Compound & Space group & Case & experimental value & Method & Volume [Å³ per atom] \\
\hline
T1-phase NaNbO3 & Cmcm & -4.5% biaxial strain in the (001) plane & unstrained NaNbO3 (Pbcm): volume = 11.89 Å³/atom (diffraction) & PBEsol & 11.0 \\
Cl$_6$K$_2$Sn & #225 & - & volume = 27.64 Å³/atom (diffraction) & MACE-MPA-0+D3(BJ) (machine-learned potential) & 27.3 \\
α-cristobalite GeO$_2$ & - & (001) in-plane biaxial strain of -1.2% & unstrained GeO2 (P42/mnm): volume = 9.26 Å³/atom (diffraction) & PBEsol & 14.6 \\
AuNi$_2$Sb & #225 & - & - & BLYP & 16.4 \\
wolframite-type O$_4$WZn & - & uniaxial [010] strain of +1% & unstrained O4WZn (P2/c): volume = 11.03 Å³/atom (diffraction) & SevenNet-l3i5+D3(BJ) (machine-learned potential) & 11.4 \\
Al$_3$MoTi$_4$ & #8 & (100) in-plane biaxial strain of -3% & - & r2SCAN & 15.7 \\
CuS$_2$Sb & #160 & under an applied pressure of 4 GPa & CuS2Sb (Pnma) at ambient pressure: volume = 20.69 Å³/atom (diffraction) & r2SCAN & 20.4 \\
AsGa$_2$P & #156 & - & - & PBEsol & 21.3 \\
MgSiP2 & P3m1 & - & MgSiP2 (I-42d): volume = 20.65 Å³/atom (diffraction) & MACE-MPA-0 (machine-learned potential) & 21.4 \\
La2CoNi7Zn2 & P-6m2 & +3% biaxial strain in the (0001) plane & - & PET-OMat-S (machine-learned potential) & 15.4 \\
In4YSc3N8 & P3m1 & -3% biaxial strain in the (11-20) plane & - & r2SCAN & 15.0 \\
Al$_2$GeO$_7$Si & #8 & - & - & SevenNet-0 (machine-learned potential) & 10.8 \\
AlGaP$_2$ & #115 & (001) in-plane biaxial strain of +1.5% & - & RPBE & 21.9 \\
AlB$_3$N$_4$ & #187 & - & - & optB86b-vdW & 10.7 \\
Al$_2$MgO$_4$ spinel & #227 & - & volume = 9.45 Å³/atom (diffraction) & r2SCAN+D3(BJ) & 9.3 \\
FeMnNiPt & #99 & (100) in-plane biaxial strain of +1.5% & - & LDA & 12.1 \\
AlGaMn$_2$ & #47 & antiferromagnetic order between adjacent (001) planes & - & RPBE & 14.1 \\
AlAs$_3$Ga$_2$InSb & #25 & (010) in-plane biaxial strain of -4.5% & - & MACE-MPA-0 (machine-learned potential) & 25.0 \\
cubic BaO$_3$Zr & - & uniaxial [110] strain of -2.4% & unstrained BaO3Zr (Pm-3m): volume = 14.73 Å³/atom (diffraction) & PBEsol & 14.6 \\
As$_3$Ga$_5$InP$_3$ & #156 & - & - & PBE & 23.2 \\
Cd$_2$OS & #123 & - & - & PBE & 17.4 \\
beta-GaSe & - & - & volume = 24.13 Å³/atom (diffraction) & LDA & 23.6 \\
SeTe & #5 & C2 atomic arrangement with 33% mixed pairs & - & PBEsol & 29.1 \\
defect chalcopyrite CdIn$_2$Te$_4$ & - & - & volume = 34.10 Å³/atom (diffraction) & MACE-MPA-0 (machine-learned potential) & 37.1 \\